First-principles data

Q: What does r2SCAN+rVV10 give for a Ti substitutional on Sb (site 1 of 2) in GeS$_{4}$Sb$_{2}$ [R3m] (site fraction 1/8) (remark: doubtful: the moment doesn't fit the electron count, so bands are partly filled on this k-mesh)?
A: The calculated largest eigenvalue gap in the neighborhood of the Fermi level is 0.380 eV and the calculated energy gap between occupied and unoccupied states is 0.000 eV.

Q: What does GGA-PBEsol give for a N substitutional on C in C$_{2}$ScTa [R$\bar{3}$m] (site fraction 1/14)?
A: The ΔE$_{sub}$ is -2.34 eV.

Task: estimate the MACE-MPA-0 (machine-learned potential) result for the (100) surface plane of O$_{6}$Sr$_{2}$TiZr [I4/m] (5.7 Å thick).
Answer: surface energy 0.76 J/m²

Task: estimate the MACE-MPA-0 (machine-learned potential) result for BaSrTi2O6 [P4/mmm].
Answer: average volume per atom 12.7 Å3/atom

Q: What does r²SCAN give for the (100) surface plane of N$_{2}$VW [Imm2] (8.4 Å thick)?
A: The mean density of states in a window of roughly ±0.2 eV centred on E$_{F}$ is 0.368 states/eV per atom.

Q: What does GGA-PBEsol give for Hf$_{4}$O$_{12}$SnZr [I222]?
A: The calculated density is 4.204 g/cm3, the ⟨d$_{NN}$⟩ is 1.941 Å, the cell parameter a is 6.133 Å, the unit-cell parameter b is 10.66 Å, the lattice parameter c is 13.48 Å and the average distance d$_{avg}$ from Zr to the 4 nearest atoms is 1.947 Å.

Task: estimate the r²SCAN result for O$_{6}$PbSrTi$_{2}$ [P4/mmm].
Answer: average volume per atom 12.1 Å3/atom

Q: What does PBE+D3 give for Te substituting for Cl in Mg2PCl [R3m] (1 in 7) (remark: doubtful: it includes the strain energy of another functional's geometry)?
A: The ΔE$_{sub}$ is 1.45 eV.

Q: What does GGA-PBE give for Ag$_{2}$AlF$_{5}$ [P4/mmm]?
A: The electron band mass is 0.52 m0.

Q: What does revPBE give for a 2D sheet of PtSSe [P$\bar{3}$m1] (3-layer stack) (remark: doubtful)?
A: The IP is 5.36 eV.

Q: What does PET-MAD-S 1.6 (machine-learned potential) give for the (001) surface plane of rock-salt NZr (6.8 Å thick)?
A: The surface energy is 1.44 J/m².

Task: estimate the r²SCAN result for a neutral Co antisite on the Ni site in Al$_{2}$CoNi [Pmma] (periodic cell with 32 atoms).
Answer: mean density of states in a window of roughly ±0.4 eV centred on E$_{F}$ 0.372 states/eV per atom, degree of spin polarisation around E$_{F}$ 4.80 %, total magnetic moment per cell 7.558 Bohr magnetons and maximum local spin moment 1.000 Bohr magnetons

Q: What does GGA-PBE give for the (10$\bar{1}$1) surface plane of RhRu$_{2}$ [P$\bar{3}$m1] (11.0 Å thick)?
A: The WF is 4.64 eV.

Q: What does GGA-PBE give for the (11-20) surface of FeNi [R-3m] (5.0 Å film)?
A: The surface energy is 2.18 J/m².

Task: estimate the PBE+D3(BJ) result for a 2D sheet of SnTe$_{8}$Ti$_{2}$Zr [P2/m] (layer count 1).
Answer: mean density of states in a window of roughly ±0.2 eV centred on E$_{F}$ 0.428 states/eV per atom

Q: What does optB88-vdW give for the (001) surface plane of rock-salt NSc (9.0 Å thick) (remark: doubtful: it includes the strain energy of another functional's geometry)?
A: The surface energy is 1.55 J/m².

Q: What does DFT-LDA give for a sheet of CrSiTe3 (remark: doubtful: it includes the strain energy of another functional's geometry)?
A: The enthalpy of formation is -0.04 eV atom⁻¹.

Task: estimate the TPSS result for H$_{6}$Na$_{2}$Pt [Fm$\bar{3}$m] (remark: doubtful: it includes the strain energy of another functional's geometry).
Answer: enthalpy of formation -0.31 eV atom⁻¹

Q: What does GGA-PBEsol give for CoFe [R$\bar{3}$m]?
A: The average volume per atom is 10.9 Å3/atom.
Measurements on CoFe (Pm-3m) find a volume of 11.66 Å³/atom (diffraction).

Q: What does DFT-LDA give for a neutral vacancy on the B sublattice in BN [Fmm2] (24-atom simulation cell, N-rich chemical potentials) (remark: doubtful: it includes the strain energy of another functional's geometry)?
A: The E$_{form}$ is 7.47 eV.

Q: What does GGA-PBEsol give for the (110) surface of ScTaMnCo [P4mm] (10.8 Å film) (remark: doubtful)?
A: The ⟨d$_{NN}$⟩ is 2.530 Å, the geometric slab thickness excluding atomic radii is 9.072 Å and the minimum distance between any two atoms is 2.444 Å.

Q: What does DFT-LDA give for a 2D sheet of AsCoINi [P3m1] (2-layer stack)?
A: The mean density of states in a window of roughly ±0.2 eV centred on E$_{F}$ is 0.877 states/eV per atom.

Q: What does GGA-PBE give for a neutral vacancy on the Sr sublattice in HfNi$_{2}$Sb$_{2}$Sr [R3m] (periodic cell with 24 atoms)?
A: The mean density of states in a window of roughly ±0.4 eV centred on E$_{F}$ is 0.256 states/eV per atom.

Task: estimate the PBE0@PBE result for a 2D sheet of 1T-HfSe$_{2}$ (4-layer stack).
Answer: IP 6.25 eV